First-principles data

formula	symmetry	experiment	method	remark	volume [Å³ per atom]
Sr₂ZrSnO₆	I4/m	-	DFT (PBE)	-	13.9
MnSe	Fm-3m	volume 20.66 Å³/atom (diffraction)	MACE-MPA-0 (machine-learned potential)	not the ground state	20.1
Fe3Co	Pmma	-	MEAM (force field)	-	11.7
Ge	-	volume 22.63 Å³/atom (298 K, diffraction)	DFT (PBE)	-	24.0
Bi₂OS₂	P4/nmm	-	r2SCAN+D3(BJ)	-	21.7
wurtzite CdTe	P63mc	CdTe (F-43m): volume 34.01 Å³/atom (diffraction)	DFT (PBEsol)	-	34.7
ScInGaAlO₆	R3	-	MACE-MPA-0+D3(BJ) (machine-learned potential)	-	10.5
Hf₃CN₂	Immm	-	PET-OMat-S (machine-learned potential)	-	12.0
L12 Fe3Pt	Pm-3m	volume 12.97 Å³/atom (diffraction)	EAM (force field)	-	11.9
Ti3Co3Si2Ge	P-6	-	MACE-MPA-0 (machine-learned potential)	-	13.2
ScNbO₄	I-4m2	-	MACE-MPA-0 (machine-learned potential)	-	13.7
InGaSe₂	Cm	-	r2SCAN+rVV10	doubtful: it relaxed to a cell whose proportions differ from the given one's by over 8%	25.6
CdZn₂S₂Se	F222	-	PET-OMat-S (machine-learned potential)	-	23.2
MnFeNi	P3m1	-	SevenNet-l3i5 (machine-learned potential)	-	10.5
NiCuAl₂	P4/mmm	-	DFT-LDA	-	11.9
Na₂TaNbO₆	Amm2	-	SevenNet-0+D3(BJ) (machine-learned potential)	-	16.7